YPt2InP (P4/nmm, tetragonal), P = 10 GPa by GGA-PBEsol => ΔV/V -6.282 %
cinnabar mercury telluride by HSE => computed energy band gap 0.72 eV; vs measured: HgTe (phase not stated): band gap = 0.0 eV (zero-gap material)
WMoN2 (P3m1) by PET-OMAD-S (machine-learned potential) => B_0 274 GPa
BaMg2P2 (P-3m1) by MACE-MPA-0+D3(BJ) (machine-learned potential) => V/N 24.1 Å³/atom
Ca4ZnO5 (I4/m) by rigid-ion Morse (force field) => C44 51.55 GPa, polycrystalline Poisson's ratio ν (Hill average) 0.264, polycrystalline longitudinal sound velocity 7.403 km/s, S-wave velocity of the polycrystalline material 4.193 km/s, Debye temperature from elastic wave velocities 593.7 K
WTiO4 (Cmmm, orthorhombic), +3% [100] uniaxial strain by GGA-PBE => computed energy band gap 0.00 eV
MnBi2Se4 (R-3m) by rev-vdW-DF2 => V/N 26.2 Å³/atom
YAgSTe (Pmm2, orthorhombic), -2% (001) biaxial strain by GGA-PBEsol => V/N 24.0 Å³/atom
rock-salt LaTe (Fm-3m) by r²SCAN => C44 9.84 GPa, polycrystalline Poisson's ratio ν (Hill average) 0.324, polycrystalline longitudinal sound velocity 3.735 km/s, S-wave velocity of the polycrystalline material 1.907 km/s, Debye temperature from elastic wave velocities 196.0 K; vs measured: Debye temperature = 175 K (calorimetric, low-temperature specific heat)
Ag2NiSn (Pmm2) by SevenNet-0 (machine-learned potential) => E_form 0.04 eV per atom
MgCdZn2O4 (Amm2) by MACE-MPA-0+D3(BJ) (machine-learned potential) => B_0 102 GPa
dhcp aluminum (P63/mmc, hexagonal) by revPBE (remark: without LO-TO splitting) => maximum zone-center phonon frequency (no LO-TO splitting) 320 cm⁻¹
Fe5Co4Ni (R-3m, rhombohedral), +2.25% (0001) biaxial strain by rSCAN => highest spin moment of any atom 3.033 Bohr magnetons
AlB2-type ZrB2 (P6/mmm) by r²SCAN => density of states N(E) averaged over approximately E_F ± 0.2 eV 0.100 states/eV per atom
Sr2CaMoO6 (Fm-3m) by GGA-PBEsol => V/N 13.9 Å³/atom; vs measured: Sr2CaMoO6 (P21/c): volume = 13.79 Å³/atom (diffraction)
Cs4NiAu6Ge2 (R-3m, rhombohedral) by GGA-PBE => E_form -0.27 eV per atom